[r²SCAN+SOC] Hf2Zr2C3O (#166), at p = 15 GPa: volume per atom = 11.9 A^3/atom
[rev-vdW-DF2] magnesium oxide MgO10 (#123): volume per atom = 10.7 A^3/atom
[mBEEF] B1 PuSb: volume per atom = 29.9 A^3/atom [measured: volume 30.15 Å³/atom (diffraction)]
[PBEsol] Ga4AlN2As3 (#160), +2% [1-100] uniaxial strain: volume per atom = 17.8 A^3/atom